Compound; Symmetry; System; Theory; Calculated band gap [eV]; expt.
monoclinic Zr2SOH2Br2; Pm; -; GW (G0W0@r²SCAN); 3.8; -
Hf2ZrSnS8; C2/m; sheet, 1 layer; HSE12; 2.1; -
monoclinic Ru3CoNi2 (010) surface; Cm; thickness t = 5.2 Å; GGA-PBEsol; 0.0; -
monoclinic Sr2CaZn9 (100) surface; C2/m; thickness t = 4.5 Å; HSE06; 0.0; -
tetragonal Ti2MoGa2; P4/mbm; -; HSE12s; 0.0; -
tetragonal MgCuP (001) surface; P4/nmm; thickness t = 18.3 Å; sX-LDA; 0.4; -
double perovskite Ba2MgMoO6; -; -; r²SCANh; 3.3; band gap 2.7 eV (powder, diffuse reflectance)
orthorhombic Sc4MoAl3; Fmmm; -; HSE06; 0.0; -